Formula  Symmetry  Case  Functional  Remark  Magnetization M [μB/atom]  experiment
MnRhNiSn  F-43m  -  DFT (PBE)  -  1.1  MnRhNiSn (L2_1 Heusler, Fm-3m): saturation moment per atom 1.01 μB
SrNi2P3  P2_1/c, no. 14  -  DFT (PBE)  -  0.0  -
Fe4Co3Pt  Cmmm  -2% uniaxial strain along [010]  DFT (PBEsol)  -  2.0  -
rutile vanadium dioxide  -  -  RPBE  -  0.3  -
Ta7Fe6  R-3m, no. 166  FM  DFT (PBEsol)  -  0.6  -
TiPTe3  -  sheet  DFT (PBEsol)  doubtful  0.2  -
Mn2SSe  P4mm  +1.5% biaxial strain in the (001) plane  HSE06 hybrid DFT  -  0.0  -
Ca3CoNb2O9  P1, no. 1  -  r2SCAN meta-GGA  -  0.2  -
CsRbV2F10  Pmc2_1, no. 26  -  r2SCAN meta-GGA  -  0.0  -
CoPdNi2  C2/m, no. 12  -  DFT (PBEsol)  -  0.9  -
Mn2FeCo3Ni6  Pmm2, no. 25  -  DFT (PBEsol)  -  1.4  -
cesium manganese iodide  P6_3/mmc, no. 194  +3% equibiaxial strain in (0001)  HSE06 hybrid DFT  -  0.0  -
GdNi5Pb  P63/mmc  -  PBE+U  -  0.9  -
Zr3VO8  Pm-3m  -  PBE+U  -  0.1  -
Ca3MnO4  C2/m  +1% biaxial strain in the (010) plane, other dimensions held  DFT (PBEsol)  -  0.6  -
EuCd2As2  P-3m1, no. 164  cell parameters taken from BaCd2As2  DFT (PBEsol)  -  1.4  unstrained EuCd2As2 (trigonal layered, P-3m1): saturation moment per atom 1.42 μB (in a saturating field, 2 K, SQUID magnetisation)
Co5Cu3  Fmm2, no. 42  -0.5% equibiaxial strain in (010)  DFT (PBEsol)  -  1.0  -
FeCoNi  P3m1, no. 156  uniaxially strained by +2% along [0001]  DFT (PBEsol)  -  1.6  unstrained Fe0.3333Co0.3333Ni0.3333 (alloy, Fm-3m): saturation moment per atom 1.7 μB (5 K, SQUID magnetometry)
CoNiO2  R-3m, no. 166  -1.2% equibiaxial strain in (11-20)  DFT (PBEsol)  -  0.2  -
olivine lithium cobalt phosphate  -  uniaxially strained by +1.5% along [010]  DFT-LDA  -  0.4  unstrained LiCoPO4 (olivine, orthorhombic, Pnma): saturation moment per atom 0.5143 μB (along b, pulsed-field magnetization)
K2CoSiO4  Pc, no. 7  -  PBE+U  -  0.4  -
Fe2PCl  -  free-standing 2D crystal, uniaxial ε = -0.5% along the shortest lattice translation  DFT (PBE)  -  1.3  -
chromium(II) bromide  P4_2/mnm, no. 136  -  r2SCAN meta-GGA  -  1.3  -
MoMn  Cmmm  -0.5% uniaxial strain along [100]  DFT-LDA  -  0.6  -
MnAu2  I4/mmm, no. 139  P = 5 GPa  AM05  -  1.3  MnAu2 (tetragonal, I4/mmm) at ambient pressure: saturation moment per atom 1.13 μB (in a saturating field, field-induced ferromagnetic state, fields up to 300 kOe, pulsed-field magnetization)
Lu2Co12As7  P-6  -  DFT (PBE)  -  0.3  -
RuCo3Si4  R3, no. 146  -1.5% equibiaxial strain in (0001)  DFT (PBE)  -  0.1  -
SrV2Ta2O9  Cmc2_1, no. 36  -  r2SCAN meta-GGA  -  0.3  -
CrVSe2Te2  P-6m2, no. 187  -3% equibiaxial strain in (0001)  rev-vdW-DF2  -  0.2  -
Mn3CuAu2Sn2  Amm2  +1% uniaxial strain along [100]  DFT (PBE)  -  1.3  -
Fe2CoNi  Fm-3m, no. 225  P = 12 GPa  r2SCAN meta-GGA  -  2.1  -
FePt2Mn  Pmmm, no. 47  -  LAK  -  0.0  -